First-principles data

1. O4SiSn (space group No. 31): rigid-ion Morse (force field) average volume per atom 10.1 A^3/atom
2. D022 Al3V (space group No. 139): r²SCAN average volume per atom 14.4 A^3/atom
3. TaFe2 (space group Fd-3m): GGA-PBEsol average volume per atom 12.5 A^3/atom
4. As2In4PSb (space group No. 160), (0001) in-plane biaxial strain of +1%: GFN1-xTB (tight binding) average volume per atom 29.4 A^3/atom
5. CoRuAl2 (space group P4/mmm), +3% uniaxial strain along [001]: MACE-MPA-0 (machine-learned potential) average volume per atom 12.9 A^3/atom
6. GeHfSiZr (space group No. 25): r²SCAN average volume per atom 18.5 A^3/atom
7. YbMg2Sb2 (space group P-3m1), -1.5% biaxial strain in the (0001) plane: PET-OMat-S (machine-learned potential) (remark: doubtful: it relaxed to a cell whose proportions differ from the given one's by over 8%) average volume per atom 26.5 A^3/atom; vs experiment: unstrained YbMg2Sb2 (P-3m1): volume = 28.24 Å³/atom (diffraction)
8. S2Zr (space group No. 14), (010) in-plane biaxial strain of +1.6%: GFN1-xTB (tight binding) average volume per atom 21.4 A^3/atom
9. Gd3Ir6In5 (space group Immm): PBE+U average volume per atom 20.9 A^3/atom
10. WC-type MoN (space group P-6m2): rSCAN average volume per atom 10.1 A^3/atom; vs experiment: MoN (P63mc): volume = 10.01 Å³/atom (diffraction)
11. HfS4Zr (space group No. 10): PBE+D3(BJ) average volume per atom 21.7 A^3/atom
12. Ni2RuSi8Ti (space group No. 10): GGA-PBEsol average volume per atom 14.1 A^3/atom
13. Al2Au (space group I4/mcm), +1.5% biaxial strain in the (110) plane: GGA-PBEsol average volume per atom 17.3 A^3/atom; vs experiment: unstrained Al2Au (Fm-3m): volume = 18.00 Å³/atom (diffraction)
14. TiZrO4 (space group Cmmm): PW91 average volume per atom 11.8 A^3/atom
15. Hf2Mg3O7 (space group No. 36), (001) in-plane biaxial strain of +4.5%: r²SCAN average volume per atom 11.7 A^3/atom
16. NaTl-type InNa: PBE+D3(BJ) average volume per atom 24.2 A^3/atom; vs experiment: volume = 24.63 Å³/atom (diffraction)
17. zinc-blende CuCl (space group F-43m): PBE+D4 average volume per atom 19.4 A^3/atom; vs experiment: volume = 19.90 Å³/atom (diffraction)
18. Cr2N7Ti5 (space group No. 12), C2/m configuration, 33% heteroatomic pairs: GGA-PBEsol average volume per atom 9.0 A^3/atom
19. CuFeOTe (space group No. 129), (001) in-plane biaxial strain of -1.2%: rev-vdW-DF2 average volume per atom 17.6 A^3/atom
20. rutile O2Ti (space group No. 136): GGA-PBE average volume per atom 10.7 A^3/atom; vs experiment: volume = 10.40 Å³/atom (diffraction)
21. BrPTi (space group No. 156): MACE-MPA-0+D3(BJ) (machine-learned potential) average volume per atom 22.7 A^3/atom
22. GeHg2O5Sn (space group No. 156): PBE+D3(BJ) average volume per atom 14.8 A^3/atom
23. 2H-AgGaO2 (space group No. 194): PET-OMAD-S (machine-learned potential) average volume per atom 11.9 A^3/atom; vs experiment: AgGaO2 (Pna21): volume = 13.59 Å³/atom (293 K, diffraction)
24. AlGa5N6 (space group No. 156), (10-10) in-plane biaxial strain of -2.4%: GGA-PBE average volume per atom 11.2 A^3/atom
25. MoSe4Te4W3 (space group No. 25): PBE+D3(BJ) average volume per atom 22.2 A^3/atom
26. Ag5Au4Sn3 (space group No. 156): MACE-MPA-0 (machine-learned potential) average volume per atom 19.8 A^3/atom
27. N7V5W2 (space group No. 187): GGA-PBEsol average volume per atom 8.9 A^3/atom
28. Hf3ZrO8 (space group Amm2): PET-OMat-S (machine-learned potential) average volume per atom 11.3 A^3/atom
29. Al2Ni (space group No. 71), (001) in-plane biaxial strain of -2.4%: GGA-PBE average volume per atom 13.3 A^3/atom
30. layered hexagonal NSc: PET-MAD-S 1.6 (machine-learned potential) average volume per atom 13.3 A^3/atom; vs experiment: NSc (Fm-3m): volume = 10.94 Å³/atom (diffraction)
31. cubic CaO6Sr2W, at a pressure of 8 GPa: GGA-PBEsol average volume per atom 13.1 A^3/atom; vs experiment: CaO6Sr2W (P21/c) at ambient pressure: volume = 13.84 Å³/atom (293 K, diffraction)
32. AlGaP2 (space group No. 156): GFN1-xTB (tight binding) average volume per atom 21.9 A^3/atom